Simulation summary

PBE0 predicts that triclinic SrClF5 [P-1] has an atomic volume of 17.7 Å^3/atom.

DFT (r2SCAN) gives orthorhombic V2C [Pnma] an atomic volume of 10.8 Å^3/atom. As measured, V2C (Pbcn) has a volume of 10.99 Å³/atom (diffraction).

r²SCAN+D4 predicts that hexagonal Si2O [P63/mmc] has an atomic volume of 17.6 Å^3/atom.

DFT (r2SCAN) gives tetragonal YGa2Al2 [I4/mmm] an atomic volume of 18.8 Å^3/atom.